Benchmark for CrH2C4PO4 (Cmce)

### Volume
| source | value | notes |
|---|---|---|
| LDA+U | 12.03 Å³/atom | calculated |
| r2SCAN+rVV10 | 13.57 Å³/atom | calculated |
| rVV10 | 13.97 Å³/atom | calculated |
| experiment | 14.39 Å³/atom | 123 K, diffraction |